At the r²SCAN+rVV10 level, Sc5GeTe5 [C2/m] shows a bulk elastic modulus of 60 GPa.

At the DFT-r2SCAN level, Zr5NbC3 [C2/m] shows a bulk elastic modulus of 174 GPa.

At the DFT-r2SCAN level, Sr2LaSi4 [Immm] shows a bulk elastic modulus of 58 GPa.

According to DFT-r2SCAN, CaMg5Sb4 [P-3m1] has a bulk elastic modulus of 45 GPa.

According to DFT-r2SCAN, ZrAuGa [P-6m2] has a bulk elastic modulus of 138 GPa.

At the DFT-r2SCAN level, RbOs2O6 beta-pyrochlore shows a bulk elastic modulus of 137 GPa.

At the r²SCAN+rVV10 level, BaCdAsF [P4/nmm] shows a bulk elastic modulus of 53 GPa.

Experiment gives Co3C (Pnma) a bulk modulus of 237 GPa (synchrotron XRD in a diamond anvil cell). At the DFT-r2SCAN level, Co3C [Pnma] shows a bulk elastic modulus of 250 GPa.

At the DFT-r2SCAN level, ZrPtGa [P-62c] shows a bulk elastic modulus of 170 GPa.

At the DFT-r2SCAN level, MnAl3 [Pnma] shows a bulk elastic modulus of 90 GPa.

According to DFT-r2SCAN, CuScSeS [C2/m] has a bulk elastic modulus of 69 GPa.

At the r²SCAN+rVV10 level, SrSc4Pt5 [P4/mmm] shows a bulk elastic modulus of 125 GPa.

At the DFT-r2SCAN level, Heusler Pd2TiIn shows a bulk elastic modulus of 158 GPa.

According to DFT-r2SCAN, In3AlN4 [Cm] has a bulk elastic modulus of 154 GPa.

According to DFT-r2SCAN, Sr2ScO3 [Immm] has a bulk elastic modulus of 114 GPa.

At the DFT-r2SCAN level, Y4TeSe3 [P63/mmc] shows a bulk elastic modulus of 78 GPa.

Experiment gives TaN (phase not stated) a bulk modulus of 288 GPa. According to DFT-r2SCAN, cubic TaN has a bulk elastic modulus of 354 GPa.

At the DFT-r2SCAN level, MnNi2 [I4_1/amd] shows a bulk elastic modulus of 174 GPa.

According to DFT-r2SCAN, Ti6Ga2O [Fm-3m] has a bulk elastic modulus of 146 GPa.

According to DFT-r2SCAN, Zr3Pd4Bi4 [P-43m] has a bulk elastic modulus of 98 GPa.

According to DFT-r2SCAN, Sc10Pb4N3 [I4/mmm] has a bulk elastic modulus of 97 GPa.

According to DFT-r2SCAN, Ca3AsN [Pnma] has a bulk elastic modulus of 65 GPa.

At the DFT-r2SCAN level, Y4GaN3 [P6_3/mmc] shows a bulk elastic modulus of 123 GPa.

According to DFT-r2SCAN, HfMoTc2 [Fm-3m] has a bulk elastic modulus of 247 GPa.